| Formula | Symmetry | Case | Theory | Remark | Result | measured |
|---|---|---|---|---|---|---|
| orthorhombic Au2CuAgIn4Te8 | Amm2 | +2% (001) biaxial strain | PBEsol | - | average volume per atom 32 Å3/atom | - |
| C4H3OsO4P | Cc | - | rVV10 | - | bulk modulus B 12 GPa | - |
| tetragonal intermetallic Pt2Ni2AgRu3 | I4mm | - | r2SCAN | - | average volume per atom 14 Å3/atom | - |
| monoclinic intermetallic Co7Sn3 | C2/m | - | MACE-MPA-0 (machine-learned potential) | without LO-TO splitting | highest-frequency Γ mode without LO–TO splitting 234 cm⁻¹ | - |
| monoclinic intermetallic Ni4CuAgIn6 | P2/m | +2.4% strain along [100], no Poisson relaxation | vdW-DF2 | - | electronic density of states near the Fermi level (within about 0.4 eV) 0.469 states/eV per atom | - |
| tetragonal intermetallic CoPd4Ni2Au | P4mm | - | MACE-MPA-0 (machine-learned potential) | - | bulk modulus B 167 GPa | - |
| half-Heusler YNiSb | - | +0.8% (001) biaxial strain | r2SCAN | doubtful | average electron effective mass 0.78 m₀ | - |
| rhombohedral zinc chromium fluoride ZnCrF6 | R-3 | - | PET-OMat-S (machine-learned potential) | - | average volume per atom 13 Å3/atom | - |
| orthorhombic intermetallic CuBi | Pmma | - | rev-vdW-DF2 | - | electronic density of states near the Fermi level (within about 0.2 eV) 0.352 states/eV per atom | - |
| orthorhombic intermetallic Cu3W13 | Amm2 | - | PBEsol | - | electronic density of states near the Fermi level (within about 0.4 eV) 0.721 states/eV per atom | - |
| orthorhombic MgCd3Se3Te | Pmm2 | -1% (001) biaxial strain | SOGGA | - | theoretical band gap 0.0 eV | - |
| rhombohedral intermetallic Hf2Mo3 | R-3m | - | r2SCAN-L | - | electronic density of states near the Fermi level (within about 0.2 eV) 0.940 states/eV per atom | - |
| cubic intermetallic Sc2IrZn | Fm-3m | - | PET-OMat-S (machine-learned potential) | - | lowest q = 0 optical phonon frequency ν_opt (minus sign if imaginary) 90.15 cm⁻¹ | - |
| rhombohedral zinc telluride ZnTe | R-3m | - | LDA | - | average electron effective mass 0.12 m₀ | ZnTe (F-43m): electron mass = 0.13 m_e |
| tetragonal strontium silver arsenide SrAg6As2 | P4/mmm | external pressure of 3 GPa | OFR2 | - | average volume per atom 19 Å3/atom | - |
| Ba2LaNbO6 | C2/m | - | r2SCAN | - | theoretical band gap 3.6 eV | - |
| ScRh4In3 | R-3m | +6.75% shear strain between [1-100] and [0001] | HSEsol | - | theoretical band gap 0.0 eV | - |
| monoclinic hafnium titanium nickel silicide HfTi2NiSi4 | Pm | - | r2SCAN | - | unit cell dimension a 5.061 Å; b-axis length 3.682 Å; lattice parameter c 6.307 Å; density 6.335 g/cm3; average nearest-neighbor distance ⟨dNN⟩ 2.443 Å; ∠(a, c) of the conventional cell 96.78 ° | - |
| cubic intermetallic TaAgCu4 | F-43m | - | optB86b-vdW | - | formation energy 0.1 eV/atom | - |
| Ba2SnTiO6 | Fm-3m | -4.5% uniaxial strain along [110], other dimensions held | HSE06 | - | theoretical Eg^dir 4.859 eV; total energy per atom referenced to zero strain 30.92 meV/atom; uniaxial normal stress (compression negative) -16.86 GPa | - |
| NiAs-type TiS | - | - | r2SCAN | - | unit cell dimension a 3.268 Å; lattice parameter c 6.415 Å; density 4.475 g/cm3; average nearest-neighbor distance ⟨dNN⟩ 2.476 Å | a = 3.299, c = 6.38 Å (NiAs type, 298 K), density = 4.57 g/cm³ (x-ray) |
| tetragonal intermetallic MnRh5Cu2 | I4/mmm | - | r2SCAN | - | theoretical band gap 0.0 eV | - |
| Au2NiSn | R3m | +1.8% shear strain between [1-100] and [0001] | PBEsol | - | electronic density of states near the Fermi level (within about 0.2 eV) 0.545 states/eV per atom; average Fermi velocity 6.224 10⁵ m/s; total energy per atom referenced to zero strain 0.278 meV/atom; shear stress 0.283 GPa | - |
| tetragonal intermetallic Hg5Sn3 | P4/mmm | - | PET-OMat-S (machine-learned potential) | without LO-TO splitting | highest-frequency Γ mode without LO–TO splitting 86 cm⁻¹ | - |
| monoclinic Ag2HgSiSTe3 | Cm | - | PBEsol | - | average electron effective mass 0.09 m₀ | - |
| HgInAs | C2/m | - | LDA | - | theoretical band gap 0.0 eV | - |
| AuNiO2 | C2/c | - | PBEsol | - | electronic density of states near the Fermi level (within about 0.2 eV) 0.437 states/eV per atom; spin polarization around the Fermi energy -12.13 %; maximum atom-resolved spin moment 0.574 Bohr magnetons | - |
| Hf3Zr2TiPd6 | Cmm2 | - | PET-MAD-S 1.6 (machine-learned potential) | - | G_VRH 40.29 GPa; E_VRH 107.9 GPa; Poisson's ratio νH in the Hill approximation 0.339; polycrystalline longitudinal sound velocity 3.926 km s⁻¹; transverse sound velocity vt of the polycrystalline aggregate 1.936 km s⁻¹; elastic Debye temperature θD 246.6 K | - |
| CaYPTe | R3m | on the lattice of CaLaPTe | SevenNet-0 (machine-learned potential) | - | G_VRH 24.30 GPa; E_VRH 61.40 GPa; elastic stiffness coefficient c11 74.66 GPa; elastic stiffness coefficient c12 26.40 GPa; elastic stiffness coefficient c13 26.70 GPa; elastic stiffness coefficient c33 79.93 GPa | - |
| monoclinic MgCu2SiS2TeSe | Cm | 50% unlike-species pairs, Cm ordering | r2SCAN | - | electronic density of states near the Fermi level (within about 0.4 eV) 0.156 states/eV per atom; E − E(Cm order, 67% unlike pairs) 103.9 meV/atom | - |
| rhombohedral Hf4Te3SeH4I4 | R3m | - | rVV10 | - | formation energy -0.9 eV/atom | - |
| tetragonal intermetallic Ti3Pt4Bi4 | I-42m | - | PBEsol | - | theoretical band gap 0.2 eV | - |